Relaxed structures from a DFT study of Er on Zn's site in ZnS (F-43m)

They can include metastable forms and reference structures, such as a clean host or a free molecule. Learned potentials proposed many of the starting structures, and made any amorphous part.

A periodic cell (ErS27Zn26, charge +1), relaxed in r2SCAN:
54
Lattice="-8.0852 0 8.0852 0 8.0852 8.0852 -8.0852 8.0852 0" pbc="T T T"
Zn -2.731 2.728 0.028
Zn -5.332 5.325 0.011
Zn -2.768 0.037 2.738
Zn -0.043 2.739 2.726
Zn -2.71 5.392 2.689
Zn -5.349 8.063 2.737
Zn -8.076 5.327 2.755
S -4.057 4.04 4.03
S -6.751 6.736 4.035
S -9.448 9.429 4.036
Zn -5.347 0.038 5.319
Zn -0.039 5.327 5.316
Zn -2.745 8.072 5.339
Zn -8.061 2.727 5.355
Zn -2.71 2.705 5.375
Zn -10.78 5.394 5.392
Zn -5.398 5.393 5.376
Zn -8.1 8.089 5.387
Zn -5.412 10.773 5.394
S -6.742 4.046 6.729
S -9.443 6.737 6.729
S -4.057 6.738 6.725
S -12.135 9.43 6.723
S -6.749 9.422 6.731
S -9.443 12.123 6.732
Zn -5.359 2.74 8.042
Zn -2.774 5.331 8.044
Zn -8.097 5.399 8.074
Zn -10.784 8.09 8.072
Zn -5.412 8.082 8.079
Zn -8.097 10.771 8.072
Er -8.066 16.06 8.109
S -9.442 4.048 9.43
S -12.136 6.734 9.42
S -6.75 6.727 9.425
S -9.439 9.425 9.42
S -4.062 9.431 9.422
S -12.143 12.109 9.439
S -6.755 12.129 9.417
S -14.729 9.536 9.525
S -9.595 14.676 9.568
Zn -5.406 5.394 10.764
Zn -8.094 8.084 10.76
Zn -10.778 10.77 10.761
Zn -5.405 10.791 10.767
S -9.44 6.732 12.114
S -12.133 9.443 12.127
S -6.749 9.431 12.11
S -14.819 12.111 12.11
S -9.455 12.099 12.137
S -12.135 14.802 12.122
S -14.685 14.677 14.664
S -9.509 9.503 14.752
S -12.119 12.099 14.803

A periodic cell (ErS27Zn26, charge -1), relaxed in r2SCAN:
54
Lattice="-8.0852 0 8.0852 0 8.0852 8.0852 -8.0852 8.0852 0" pbc="T T T"
Zn -5.306 5.325 0.017
Zn -2.768 0.06 2.738
Zn -8.07 5.327 2.77
S -4.069 4.032 4.015
S -6.75 6.762 4.003
S -9.435 9.448 4.014
Zn -5.331 0.067 5.305
Zn -8.091 2.743 5.347
Zn -5.448 5.386 5.343
Zn -2.72 2.679 5.363
Zn -8.098 8.095 5.377
Zn -0.209 5.58 5.529
Zn -2.05 7.33 6.019
S -6.758 4.042 6.715
S -9.452 6.739 6.721
S -4.213 6.7 6.729
S -12.154 9.453 6.734
S -6.748 9.455 6.692
S -9.457 12.017 6.727
Zn -2.624 5.499 7.929
Er -0.099 7.874 7.963
Zn -5.448 8.101 8.046
Zn -5.377 2.767 8.101
Zn -8.099 5.398 8.073
Zn -10.797 8.095 8.076
Zn -8.107 10.735 8.063
S -9.454 4.038 9.409
S -6.754 6.747 9.408
S -12.17 6.764 9.423
S -4.074 9.434 9.405
S -9.481 9.458 9.422
S -6.764 12.127 9.402
S -12.113 12.177 9.403
S -14.793 9.514 9.472
S -9.587 14.683 9.668
Zn -10.829 5.382 10.713
Zn -8.117 8.105 10.71
Zn -8.066 2.781 10.809
Zn -5.436 5.356 10.759
Zn -13.419 8.196 10.84
Zn -10.914 10.759 10.799
Zn -5.414 10.787 10.754
S -9.445 6.707 11.92
S -6.762 9.433 12.093
S -9.475 12.105 12.114
S -12.149 14.821 12.098
S -12.059 9.38 12.21
S -14.881 12.201 12.174
Zn -13.471 10.774 13.339
Zn -10.797 13.48 13.461
S -9.525 9.608 14.725
S -14.551 14.691 14.668
S -12.138 12.101 14.783
Zn -10.816 10.824 16.16

A periodic cell (ErS27Zn26, atomic moments summing to 0.6 μB), relaxed in r2SCAN with forces of up to 0.18 eV/Å left:
54
Lattice="-8.0852 0 8.0852 0 8.0852 8.0852 -8.0852 8.0852 0" pbc="T T T"
Zn -2.757 2.79 0.046
Zn -5.33 5.349 0.026
Zn -5.394 2.706 2.693
Zn -2.765 0.051 2.765
Zn -8.062 5.352 2.761
S -4.048 4.041 4.04
S -6.737 6.744 4.037
S -9.43 9.436 4.042
Zn -5.325 0.049 5.327
Zn -8.044 2.791 5.332
Zn -2.698 2.695 5.387
Zn -5.409 5.394 5.384
Zn -0.061 5.385 5.364
Zn -8.089 8.088 5.391
Zn -2.598 7.955 5.489
S -6.727 4.042 6.747
S -9.438 6.73 6.733
S -12.127 9.436 6.742
S -6.743 9.438 6.727
S -9.437 12.088 6.735
S -4.128 6.724 6.755
Er -0.243 7.871 7.841
Zn -2.707 5.409 8.017
Zn -8.091 5.393 8.082
Zn -10.78 8.087 8.084
Zn -5.436 8.089 8.085
Zn -13.475 10.784 8.097
Zn -8.091 10.774 8.08
S -9.425 4.042 9.447
S -12.135 6.74 9.435
S -6.742 6.719 9.436
S -14.827 9.413 9.429
S -9.444 9.44 9.427
S -4.057 9.434 9.425
S -12.12 12.112 9.415
S -6.743 12.133 9.432
S -9.603 14.681 9.651
Zn -8.089 8.093 10.743
Zn -10.786 5.394 10.766
Zn -13.457 8.107 10.799
Zn -16.159 10.782 10.78
Zn -10.821 10.751 10.794
Zn -13.48 13.45 10.765
S -9.412 6.719 12.049
S -6.747 9.435 12.119
S -14.829 12.11 12.124
S -9.461 12.118 12.108
S -12.14 14.798 12.12
S -12.08 9.352 12.178
Zn -13.461 10.751 13.437
Zn -10.782 13.474 13.474
S -14.614 14.672 14.649
S -9.572 9.7 14.688
S -12.148 12.119 14.797

A periodic cell (ErS27Zn26, atomic moments summing to 0.5 μB), relaxed in r2SCAN with forces of up to 0.16 eV/Å left:
54
Lattice="-8.0852 0 8.0852 0 8.0852 8.0852 -8.0852 8.0852 0" pbc="T T T"
Zn -2.751 2.731 0.059
Zn -0.058 2.736 2.751
Zn -5.336 8.055 2.75
S -4.043 4.036 4.043
S -6.749 6.727 4.03
S -9.448 9.405 4.041
Zn -8.021 2.717 5.345
Zn -2.743 8.05 5.347
Zn -10.777 5.388 5.391
Zn -5.386 5.41 5.381
Zn -8.09 8.089 5.392
Zn -10.785 10.757 5.381
Zn -8.096 13.423 5.38
S -6.728 4.063 6.728
S -9.433 6.729 6.737
S -12.125 9.406 6.717
S -6.733 9.425 6.735
S -9.439 12.092 6.726
S -4.035 6.725 6.751
Zn -5.343 2.725 8.024
Er -8.068 0.279 8.088
Zn -8.085 5.403 8.085
Zn -10.78 8.091 8.078
Zn -5.393 8.09 8.09
Zn -8.087 10.776 8.085
Zn -10.794 13.419 8.073
Zn -5.377 13.42 8.097
S -9.442 4.061 9.443
S -12.136 6.726 9.424
S -6.736 6.731 9.437
S -9.437 9.423 9.438
S -12.129 12.119 9.432
S -6.73 12.094 9.443
S -4.042 9.403 9.452
S -9.471 14.7 9.463
S -14.624 9.64 9.639
Zn -10.785 5.408 10.787
Zn -5.391 5.389 10.777
Zn -8.082 8.09 10.78
Zn -10.776 10.791 10.779
Zn -5.384 10.759 10.784
Zn -8.079 13.421 10.793
Zn -10.767 16.131 10.768
S -9.421 6.726 12.141
S -12.12 9.437 12.134
S -6.714 9.404 12.123
S -14.818 12.127 12.133
S -9.428 12.118 12.137
S -12.123 14.809 12.126
Zn -13.475 10.789 13.479
Zn -13.484 16.13 13.484
S -9.631 9.632 14.634
S -12.124 12.124 14.823
S -14.779 14.698 14.785

A periodic cell (ErS27Zn26, charge -1), relaxed in r2SCAN with forces of up to 0.13 eV/Å left:
54
Lattice="-8.0852 0 8.0852 0 8.0852 8.0852 -8.0852 8.0852 0" pbc="T T T"
Er -7.925 8.026 0.169
Zn -5.981 6.077 0.727
Zn -5.602 7.867 2.414
Zn -5.322 2.703 2.695
Zn -7.995 5.402 2.695
Zn -2.742 0.069 2.755
S -3.992 4.066 4.046
S -6.744 6.726 4.144
S -9.392 9.454 4.054
Zn -5.308 0.047 5.335
Zn -5.354 5.414 5.401
Zn -8.047 8.109 5.432
Zn -10.734 10.823 5.394
S -6.716 4.047 6.706
S -9.393 6.732 6.709
S -4.006 6.76 6.73
S -12.07 9.454 6.732
S -6.685 9.46 6.722
S -9.379 12.162 6.739
Zn -5.285 2.81 8.023
Zn -8.064 5.404 8.073
Zn -2.707 5.387 8.054
Zn -10.69 8.096 8.064
Zn -5.364 8.119 8.08
Zn -8.027 10.793 8.074
S -9.405 4.028 9.396
S -11.879 6.711 9.405
S -6.7 6.742 9.419
S -9.379 9.452 9.419
S -3.994 9.454 9.412
S -12.077 12.156 9.439
S -14.69 9.776 9.539
S -6.711 12.042 9.474
S -9.604 14.721 9.594
Zn -10.686 5.387 10.777
Zn -8.046 8.105 10.771
Zn -10.786 10.737 10.801
Zn -13.445 13.504 10.791
Zn -8.102 2.833 10.853
S -12.204 9.346 12.002
S -9.388 6.753 12.129
S -6.687 9.45 12.116
S -14.766 12.147 12.15
S -9.434 12.119 12.105
S -12.083 14.826 12.139
Zn -8.042 5.402 13.426
Zn -10.823 8.13 13.372
Zn -13.331 10.783 13.448
Zn -8.08 10.81 13.419
Zn -10.783 13.409 13.514
S -14.655 14.743 14.62
S -9.477 9.477 14.723
S -12.162 12.167 14.822
Zn -10.815 10.863 16.07

A periodic cell (ErS27Zn26, charge -1), relaxed in r2SCAN with forces of up to 0.12 eV/Å left:
54
Lattice="-8.0852 0 8.0852 0 8.0852 8.0852 -8.0852 8.0852 0" pbc="T T T"
Zn -2.792 0.074 2.757
Zn -8.068 5.337 2.768
S -4.079 4.048 4.008
S -6.745 6.767 3.988
S -9.443 9.459 4.014
Zn -5.37 0.042 5.329
Zn -8.081 2.765 5.333
Zn -5.47 5.391 5.345
Zn -2.73 2.703 5.356
Zn -8.089 8.103 5.357
Zn -2.149 7.501 5.955
S -6.762 4.034 6.72
S -9.449 6.744 6.698
S -4.289 6.716 6.718
S -12.15 9.442 6.712
S -6.751 9.462 6.688
S -9.401 12.034 6.656
Zn -2.323 5.805 7.678
Er -0.164 7.928 7.996
Zn -10.844 2.773 8.09
Zn -5.329 2.797 8.098
Zn -13.428 5.353 8.075
Zn -8.095 5.411 8.055
Zn -10.788 8.104 8.057
Zn -5.484 8.092 8.053
Zn -8.108 10.755 8.05
S -12.034 12.2 9.333
S -9.451 4.059 9.413
S -12.149 6.748 9.401
S -6.773 6.739 9.434
S -9.461 9.447 9.408
S -4.086 9.436 9.396
S -6.766 12.135 9.399
S -14.742 9.502 9.455
S -9.585 14.711 9.726
Zn -10.814 5.407 10.745
Zn -5.343 5.351 10.671
Zn -8.129 8.101 10.737
Zn -5.417 10.795 10.749
Zn -8.081 2.732 10.752
Zn -13.392 8.172 10.833
Zn -10.913 10.784 10.756
S -9.399 6.677 12.019
S -6.763 9.438 12.097
S -14.76 12.09 12.054
S -9.467 12.108 12.105
S -12.167 14.825 12.11
S -12.009 9.358 12.177
Zn -8.095 5.318 13.373
Zn -13.407 10.711 13.364
Zn -10.793 13.482 13.439
S -9.52 9.677 14.734
S -14.675 14.682 14.655
S -12.149 12.122 14.779

A periodic cell (ErS64Zn63, charge +1), relaxed in r2SCAN:
128
Lattice="-10.7802 0 10.7802 0 10.7802 10.7802 -10.7802 10.7802 0" pbc="T T T"
Zn -2.75 2.751 0.033
Zn -5.389 5.386 0.013
Zn -8.013 8.011 0.023
Zn -5.395 2.698 2.7
Zn -8.083 5.386 2.698
Zn -2.7 5.394 2.701
Zn -5.386 8.08 2.699
Zn -2.764 0.023 2.765
Zn -0.027 2.751 2.759
Zn -10.76 8.012 2.768
Zn -8.024 10.752 2.757
S -4.042 4.039 4.044
S -6.738 6.734 4.042
S -9.435 9.428 4.045
S -12.129 12.122 4.048
Zn -5.39 0.009 5.391
Zn -8.08 2.698 5.386
Zn -2.7 2.698 5.396
Zn -10.767 5.387 5.391
Zn -5.39 5.39 5.39
Zn -0.011 5.387 5.391
Zn -13.475 8.084 5.406
Zn -8.082 8.079 5.394
Zn -2.699 8.08 5.387
Zn -10.781 10.779 5.402
Zn -5.39 10.764 5.39
Zn -8.087 13.471 5.401
S -6.737 4.039 6.738
S -9.43 6.735 6.739
S -4.041 6.734 6.739
S -12.126 9.431 6.74
S -6.74 9.425 6.74
S -14.821 12.126 6.74
S -9.435 12.122 6.74
S -12.131 14.818 6.741
Zn -8.016 0.023 8.018
Zn -10.749 2.75 8.031
Zn -0.024 8.014 8.017
Zn -2.751 10.754 8.029
Zn -5.384 2.698 8.081
Zn -13.471 5.394 8.089
Zn -8.079 5.394 8.081
Zn -2.698 5.386 8.083
Zn -16.155 8.084 8.086
Zn -10.778 8.085 8.087
Zn -5.394 8.08 8.082
Zn -13.474 10.782 8.087
Zn -8.086 10.777 8.088
Zn -10.782 13.473 8.087
Zn -5.397 13.471 8.09
Zn -8.085 16.153 8.086
S -9.429 4.041 9.434
S -12.124 6.733 9.436
S -6.737 6.735 9.432
S -14.82 9.431 9.435
S -9.432 9.429 9.433
S -4.044 9.429 9.435
S -17.513 12.122 9.432
S -12.127 12.124 9.434
S -6.738 12.122 9.437
S -14.82 14.818 9.43
S -9.435 14.818 9.436
S -12.126 17.514 9.436
Zn -8.023 2.751 10.754
Zn -10.779 5.398 10.782
Zn -5.39 5.387 10.769
Zn -2.767 8.015 10.757
Zn -13.473 8.085 10.783
Zn -8.086 8.086 10.779
Zn -16.159 10.779 10.78
Zn -10.78 10.779 10.781
Zn -5.4 10.779 10.782
Zn -13.473 13.473 10.778
Zn -8.086 13.473 10.783
Zn -10.78 16.16 10.781
Er -10.773 21.521 10.79
S -12.126 4.042 12.133
S -14.821 6.735 12.131
S -9.433 6.734 12.128
S -17.516 9.428 12.126
S -12.127 9.429 12.129
S -6.738 9.431 12.128
S -14.82 12.122 12.126
S -9.432 12.125 12.128
S -4.045 12.123 12.131
S -17.5 14.834 12.137
S -12.125 14.818 12.126
S -6.739 14.818 12.133
S -14.844 17.49 12.143
S -9.435 17.514 12.127
S -20.096 12.241 12.245
S -12.261 20.077 12.262
Zn -8.087 5.396 13.474
Zn -10.782 8.086 13.475
Zn -5.403 8.084 13.476
Zn -13.473 10.777 13.475
Zn -8.087 10.782 13.474
Zn -16.16 13.471 13.474
Zn -10.778 13.473 13.474
Zn -13.475 16.152 13.476
S -12.129 6.736 14.823
S -14.82 9.425 14.821
S -9.433 9.431 14.823
S -17.498 12.133 14.843
S -12.124 12.122 14.823
S -6.738 12.126 14.823
S -20.204 14.834 14.841
S -14.822 14.814 14.827
S -9.428 14.818 14.821
S -17.517 17.51 14.825
S -12.143 17.489 14.848
S -14.842 20.195 14.845
Zn -8.085 8.084 16.159
Zn -10.779 10.779 16.162
Zn -13.471 13.471 16.164
Zn -16.169 16.166 16.172
S -12.125 9.428 17.517
S -14.84 12.131 17.501
S -9.43 12.123 17.517
S -17.515 14.815 17.519
S -12.132 14.833 17.504
S -20.199 17.491 17.497
S -14.82 17.508 17.521
S -17.496 20.196 17.499
S -12.234 12.234 20.109
S -20.079 20.077 20.083
S -14.837 14.833 20.21
S -17.493 17.489 20.199

A periodic cell (ErS64Zn63, charge -1), relaxed in r2SCAN:
128
Lattice="-10.7802 0 10.7802 0 10.7802 10.7802 -10.7802 10.7802 0" pbc="T T T"
Er -10.64 10.699 0.175
Zn -8.688 8.742 0.702
Zn -8.334 10.529 2.406
Zn -8.053 5.361 2.694
Zn -2.707 5.395 2.687
Zn -10.726 8.078 2.7
Zn -2.791 0.039 2.762
Zn -0.062 2.835 2.782
S -4.045 4.038 4.043
S -6.728 6.734 4.044
S -12.131 12.133 4.047
S -9.475 9.403 4.153
Zn -5.399 0.003 5.397
Zn -2.701 2.699 5.396
Zn -5.394 5.391 5.387
Zn -8.08 8.075 5.409
Zn -2.696 8.082 5.386
Zn -10.791 10.782 5.435
Zn -10.783 16.181 5.406
S -6.733 4.035 6.736
S -9.443 6.723 6.736
S -4.041 6.73 6.739
S -12.147 9.422 6.744
S -6.737 9.433 6.736
S -14.823 12.129 6.738
S -9.434 12.136 6.743
S -12.133 14.82 6.741
Zn -8.086 5.397 8.066
Zn -10.786 8.081 8.079
Zn -5.4 8.086 8.07
Zn -13.479 10.773 8.086
Zn -8.088 10.782 8.077
Zn -16.172 13.469 8.086
Zn -10.773 13.48 8.089
Zn -13.474 16.169 8.088
S -9.441 4.056 9.401
S -12.137 6.731 9.417
S -6.741 6.736 9.427
S -14.811 9.412 9.395
S -9.437 9.429 9.424
S -4.058 9.433 9.418
S -17.518 12.119 9.433
S -12.127 12.124 9.429
S -6.742 12.131 9.422
S -14.822 14.817 9.427
S -9.428 14.821 9.417
S -12.125 17.523 9.427
Zn -8.013 2.796 10.726
Zn -2.768 8.033 10.746
Zn -10.788 5.398 10.766
Zn -5.385 5.391 10.77
Zn -13.492 8.084 10.772
Zn -8.093 8.086 10.774
Zn -16.116 10.769 10.76
Zn -10.784 10.778 10.778
Zn -5.406 10.786 10.769
Zn -13.472 13.476 10.784
Zn -8.092 13.485 10.773
Zn -10.771 16.155 10.77
S -12.154 4.059 12.108
S -14.806 6.697 12.102
S -9.439 6.732 12.121
S -17.286 9.392 12.13
S -12.134 9.428 12.12
S -6.741 9.429 12.123
S -14.812 12.14 12.123
S -9.436 12.126 12.123
S -4.058 12.135 12.116
S -12.134 14.818 12.124
S -6.724 14.813 12.107
S -17.487 14.852 12.133
S -14.846 17.495 12.136
S -20.125 12.468 12.249
S -9.451 17.41 12.173
S -12.35 20.083 12.279
Zn -8.088 5.392 13.472
Zn -16.089 8.044 13.49
Zn -10.788 8.087 13.47
Zn -5.401 8.081 13.477
Zn -13.485 10.779 13.469
Zn -8.092 10.781 13.47
Zn -16.228 13.409 13.493
Zn -10.782 13.48 13.472
Zn -5.403 13.489 13.465
Zn -13.482 16.154 13.486
S -17.621 12.033 14.726
S -12.128 6.731 14.819
S -14.802 9.432 14.842
S -9.436 9.428 14.818
S -12.131 12.127 14.813
S -6.738 12.124 14.814
S -14.856 14.798 14.801
S -9.431 14.815 14.824
S -17.521 17.512 14.82
S -12.146 17.502 14.827
S -20.202 14.863 14.865
S -14.857 20.2 14.852
Zn -16.236 10.797 16.096
Zn -18.84 13.422 16.119
Zn -13.498 13.478 16.147
Zn -8.087 8.084 16.17
Zn -10.785 10.784 16.159
Zn -8.086 13.481 16.158
Zn -16.176 16.151 16.17
Zn -10.792 16.171 16.154
Zn -13.483 18.844 16.175
S -12.143 9.435 17.497
S -14.873 12.128 17.463
S -9.433 12.139 17.494
S -17.544 14.804 17.486
S -12.151 14.827 17.491
S -20.201 17.494 17.497
S -14.841 17.509 17.506
S -17.493 20.197 17.492
Zn -10.797 8.05 18.787
Zn -13.534 10.784 18.797
Zn -8.04 10.794 18.787
Zn -16.19 13.486 18.831
Zn -10.791 13.499 18.819
Zn -13.496 16.174 18.846
Zn -18.808 16.205 18.895
Zn -16.225 18.798 18.908
S -20.124 20.123 19.98
S -12.205 12.176 20.12
S -14.849 14.827 20.182
S -17.586 17.561 20.256
Zn -13.515 13.506 21.528
Zn -16.224 16.218 21.487

A periodic cell (ErS64Zn63, atomic moments summing to 0.6 μB), relaxed in r2SCAN:
128
Lattice="-10.7802 0 10.7802 0 10.7802 10.7802 -10.7802 10.7802 0" pbc="T T T"
Zn -2.775 2.801 0.04
Zn -8.001 8.021 0.029
Zn -0.003 2.699 2.699
Zn -2.7 5.394 2.702
Zn -5.389 8.081 2.697
Zn -8.076 10.781 2.704
Zn -2.776 0.039 2.78
Zn -10.75 8.021 2.782
S -4.049 4.036 4.04
S -6.74 6.731 4.04
S -12.131 12.131 4.05
S -9.428 9.432 4.052
Zn -2.699 2.701 5.394
Zn -5.389 5.389 5.391
Zn -8.083 8.081 5.392
Zn -10.785 10.779 5.395
Zn -8.082 13.468 5.389
Zn -10.779 16.158 5.381
S -6.74 4.036 6.732
S -9.436 6.734 6.737
S -4.047 6.736 6.734
S -12.132 9.424 6.733
S -6.749 9.432 6.727
S -14.823 12.122 6.738
S -9.436 12.122 6.737
S -12.128 14.814 6.735
Zn -8.001 0.037 8.004
Zn -10.74 2.801 8.006
Zn -5.386 2.701 8.081
Zn -8.078 5.394 8.081
Zn -2.702 5.377 8.078
Zn -10.783 8.084 8.086
Zn -5.429 8.072 8.074
Zn -0.057 8.082 8.065
Zn -13.475 10.776 8.085
Zn -8.087 10.777 8.085
Zn -10.781 13.473 8.085
Zn -2.585 10.636 8.197
S -9.419 4.054 9.432
S -12.131 6.728 9.429
S -6.749 6.724 9.437
S -14.827 9.424 9.428
S -9.434 9.426 9.432
S -4.126 9.407 9.446
S -17.511 12.13 9.429
S -12.129 12.122 9.431
S -6.746 12.133 9.425
S -14.825 14.814 9.431
S -9.429 14.818 9.428
S -12.128 17.48 9.428
Er -0.228 10.572 10.551
Zn -2.701 8.093 10.718
Zn -8.081 2.699 10.777
Zn -10.782 5.392 10.778
Zn -13.474 8.084 10.777
Zn -8.088 8.083 10.781
Zn -16.165 10.778 10.775
Zn -10.782 10.777 10.778
Zn -5.433 10.778 10.78
Zn -13.475 13.473 10.779
Zn -8.09 13.473 10.775
Zn -16.176 16.16 10.78
Zn -10.782 16.152 10.777
Zn -5.397 16.168 10.785
S -12.129 4.054 12.141
S -14.824 6.734 12.124
S -9.433 6.729 12.127
S -17.51 9.432 12.131
S -12.129 9.426 12.126
S -6.745 9.42 12.138
S -20.214 12.124 12.127
S -14.823 12.121 12.124
S -9.434 12.122 12.126
S -4.054 12.125 12.12
S -17.52 14.809 12.13
S -12.131 14.817 12.13
S -6.745 14.817 12.128
S -14.827 17.498 12.112
S -9.436 17.516 12.125
S -12.28 20.069 12.351
Zn -10.779 8.083 13.472
Zn -13.476 10.777 13.473
Zn -8.088 10.774 13.472
Zn -16.17 13.469 13.477
Zn -10.785 13.472 13.47
Zn -5.4 13.476 13.475
Zn -18.866 16.163 13.473
Zn -13.491 16.16 13.472
Zn -8.086 16.167 13.475
Zn -16.168 18.841 13.462
S -12.123 6.724 14.811
S -14.833 9.431 14.812
S -9.422 9.42 14.816
S -17.51 12.117 14.829
S -12.135 12.132 14.815
S -6.743 12.124 14.818
S -20.209 14.809 14.819
S -14.824 14.802 14.828
S -9.433 14.817 14.815
S -17.517 17.5 14.818
S -12.143 17.485 14.843
S -14.856 20.193 14.844
Zn -13.486 8.071 16.133
Zn -10.779 10.778 16.128
Zn -16.151 10.788 16.189
Zn -5.394 10.786 16.166
Zn -13.502 13.438 16.192
Zn -8.085 13.476 16.161
Zn -16.174 16.156 16.165
Zn -10.775 16.167 16.164
Zn -18.872 18.842 16.167
Zn -13.481 18.859 16.173
S -12.114 9.407 17.436
S -9.44 12.125 17.507
S -17.51 14.8 17.514
S -12.148 14.846 17.478
S -20.222 17.494 17.507
S -14.829 17.508 17.511
S -17.496 20.193 17.484
S -14.777 12.056 17.563
Zn -16.148 13.438 18.838
Zn -18.865 16.157 18.847
Zn -13.48 16.171 18.86
Zn -16.167 18.859 18.859
S -12.258 12.405 20.083
S -19.995 20.065 20.056
S -14.863 14.846 20.192
S -17.498 17.485 20.196

A periodic cell (ErS27Zn26, charge -1), relaxed in r2SCAN with forces of up to 0.17 eV/Å left:
54
Lattice="-8.0852 0 8.0852 0 8.0852 8.0852 -8.0852 8.0852 0" pbc="T T T"
Zn -5.373 5.392 0.033
Zn -2.801 2.812 0.088
Zn -5.364 2.727 2.705
Zn -0.021 2.796 2.791
Zn -8.086 5.301 2.833
Zn -10.755 8.076 2.755
Zn -5.372 8.113 2.754
S -6.723 6.771 4.045
S -4.019 4.089 4.051
S -9.408 9.456 4.071
Zn -13.379 8.104 5.325
Zn -2.788 8.081 5.338
Zn -2.66 2.749 5.396
Zn -10.681 5.34 5.388
Zn -0.016 5.382 5.369
Zn -5.339 5.49 5.401
Zn -8.073 8.098 5.421
Zn -7.806 2.457 5.718
S -12.035 9.432 6.675
S -6.666 4.291 6.768
S -9.436 6.763 6.77
S -3.991 6.757 6.787
S -6.714 9.439 6.764
S -9.412 12.159 6.763
Zn -6.044 2.098 7.404
Er -8.04 0.191 7.966
Zn -8.049 5.478 8.116
Zn -10.776 8.142 8.096
Zn -5.368 8.098 8.115
Zn -8.078 10.791 8.101
Zn -10.827 13.424 8.186
S -12.14 6.781 9.441
S -12.146 12.044 9.397
S -9.426 4.092 9.451
S -6.697 6.76 9.488
S -4.015 9.433 9.487
S -9.428 9.458 9.452
S -6.726 12.142 9.455
S -9.433 14.725 9.561
S -14.751 9.582 9.679
Zn -13.376 13.423 10.724
Zn -10.778 5.446 10.783
Zn -8.063 8.13 10.765
Zn -10.756 10.904 10.801
S -9.424 6.779 12.137
S -6.662 9.408 12.055
S -12.122 9.48 12.124
S -12.055 14.752 12.126
S -14.796 12.178 12.16
S -9.308 11.992 12.269
Zn -13.471 10.795 13.481
S -14.692 14.712 14.694
S -9.765 9.578 14.753
S -12.151 12.173 14.831

A periodic cell (ErS27Zn26, charge +1), relaxed in HSE06 with forces of up to 0.23 eV/Å left:
54
Lattice="-8.0852 0 8.0852 0 8.0852 8.0852 -8.0852 8.0852 0" pbc="T T T"
Zn -2.743 2.73 0.027
Zn -5.324 5.322 0.014
Zn -0.045 2.747 2.729
Zn -2.708 5.394 2.687
Zn -5.344 8.063 2.743
Zn -2.772 0.039 2.75
Zn -8.074 5.318 2.761
S -4.054 4.044 4.031
S -6.754 6.735 4.032
S -9.44 9.43 4.037
Zn -5.338 0.038 5.316
Zn -8.057 2.732 5.345
Zn -0.04 5.328 5.307
Zn -2.75 8.061 5.343
Zn -2.711 2.702 5.374
Zn -10.781 5.397 5.391
Zn -5.401 5.394 5.375
Zn -8.1 8.087 5.391
Zn -5.404 10.764 5.394
S -6.749 4.05 6.729
S -9.44 6.73 6.731
S -4.058 6.73 6.732
S -12.133 9.429 6.729
S -6.756 9.428 6.731
S -9.441 12.124 6.724
Zn -5.358 2.746 8.039
Zn -2.775 5.323 8.046
Zn -8.093 5.404 8.079
Zn -10.781 8.086 8.07
Zn -5.412 8.088 8.072
Zn -8.102 10.773 8.075
Er -8.072 16.079 8.094
S -9.445 4.046 9.421
S -12.135 6.737 9.421
S -6.743 6.738 9.422
S -9.442 9.422 9.421
S -4.064 9.426 9.427
S -12.146 12.108 9.444
S -6.752 12.127 9.418
S -14.721 9.545 9.534
S -9.601 14.669 9.581
Zn -5.413 5.394 10.762
Zn -8.095 8.083 10.759
Zn -10.777 10.77 10.762
Zn -5.402 10.791 10.772
S -9.444 6.738 12.117
S -12.125 9.441 12.125
S -6.747 9.425 12.109
S -14.811 12.103 12.117
S -9.459 12.101 12.14
S -12.14 14.793 12.118
S -9.526 9.52 14.73
S -14.677 14.668 14.658
S -12.12 12.102 14.797

A periodic cell (ErS27Zn26, net moment 1 μB), relaxed in HSE06:
54
Lattice="-8.0852 0 8.0852 0 8.0852 8.0852 -8.0852 8.0852 0" pbc="T T T"
Zn -2.761 2.787 0.047
Zn -5.331 5.347 0.028
Zn -5.398 2.711 2.691
Zn -2.762 0.052 2.761
Zn -8.059 5.348 2.757
S -4.051 4.045 4.038
S -6.74 6.744 4.037
S -9.435 9.438 4.046
Zn -5.327 0.05 5.326
Zn -8.042 2.787 5.327
Zn -2.701 2.703 5.387
Zn -10.783 5.393 5.389
Zn -5.412 5.394 5.382
Zn -0.055 5.386 5.362
Zn -8.092 8.087 5.392
Zn -2.579 7.94 5.509
S -6.73 4.044 6.744
S -9.438 6.731 6.734
S -12.126 9.437 6.737
S -6.747 9.436 6.73
S -9.437 12.104 6.732
S -4.125 6.72 6.757
Er -0.224 7.887 7.861
Zn -2.713 5.401 8.023
Zn -8.091 5.395 8.082
Zn -10.78 8.087 8.08
Zn -5.432 8.093 8.085
Zn -13.479 10.781 8.095
Zn -8.098 10.773 8.073
S -9.429 4.044 9.443
S -12.135 6.742 9.431
S -6.742 6.727 9.432
S -14.824 9.416 9.43
S -9.442 9.436 9.424
S -4.06 9.436 9.428
S -12.132 12.099 9.428
S -6.75 12.13 9.423
S -9.599 14.68 9.643
Zn -8.089 8.092 10.743
Zn -10.791 5.394 10.763
Zn -5.401 5.362 10.764
Zn -13.454 8.112 10.803
Zn -10.82 10.744 10.795
Zn -16.162 10.777 10.775
S -9.413 6.717 12.051
S -6.745 9.435 12.114
S -14.822 12.095 12.117
S -9.46 12.12 12.11
S -12.14 14.804 12.117
S -12.075 9.354 12.18
Zn -13.459 10.742 13.438
S -9.565 9.702 14.693
S -14.618 14.675 14.655
S -12.147 12.12 14.798
